First-principles data

crystal; space group; case; experiment; method; result
Ca2PH; #187; at a pressure of 6 GPa; -; AM05; volume 23.2 Å³/atom
hcp Cu; #194; -; Cu (Fm-3m): volume 11.81 Å³/atom (diffraction); GGA-PBE; volume 12.1 Å³/atom
Te2MoO9; #65; -; -; HSE06@PBE; calculated band gap 1.72 eV
VTiO4; #119; ε = +1% along [001], all other strain components zero; -; PBE+U; net magnetic moment 0.17 μB/atom